Calculated properties

BaHgO2 (space group R-3m), -1% biaxial strain in the (0001) plane by r2SCAN meta-GGA → a 4.081 Å, lattice parameter c 19.63 Å, crystallographic density Dx 6.508 g/cm^3, average distance from each atom to its closest neighbor 2.158 Å, minimum first-shell distance around O 1.982 Å, longest center-to-vertex distance in the O coordination polyhedron 1.982 Å [experiment: unstrained BaHgO2 (R-3m): a = 4.099, c = 19.355 Å (powder, diffraction)]
B2 ruthenium monosilicide by r2SCAN meta-GGA → intrinsic resistivity at 300 K 4.7 μΩ cm
NaCl-type lithium iodide by r2SCAN meta-GGA → computed direct gap Eg,dir 5.232 eV [experiment: band gap = 6.1 eV (rock salt, mostly low-temperature values)]
TiWAlC (space group P63mc) by PET-OMat-S (machine-learned potential) → E_form -0.50 eV/atom